First-principles data

1. Ba2ZrTaO6 (No. 123): SevenNet-0 (machine-learned potential) V/N 14.8 Å^3/atom
2. Nb3W3Co6Cu (Cm): PET-OMat-S (machine-learned potential) bulk modulus K 219 GPa
3. ScInAl4N6 (No. 8), -1.5% isotropic strain within the (010) plane: DFT (PBEsol) cell parameter a 5.547 Å, lattice parameter b 9.922 Å, lattice constant c 5.035 Å, crystal density 4.215 g cm⁻³, mean nearest-neighbor separation 1.922 Å, shortest N–neighbor distance in the first coordination shell 1.874 Å
4. rock-salt SnSe (Fm-3m): r2SCAN meta-GGA V/N 27.2 Å^3/atom; vs experiment: volume 27.27 Å³/atom (diffraction)